formula; space group; system; method; result; observed
Ca2N; R-3m; -; PET-OMAD-S (machine-learned potential); volume 25 Å3/atom; volume = 24.02 Å³/atom (298 K, diffraction)
ordered Al₀.₅In₀.₅Sb; P4̄m2; under uniaxial strain of +1.5% in the [001] direction; revPBE+D3(BJ); computed electronic band gap 0.7 eV; -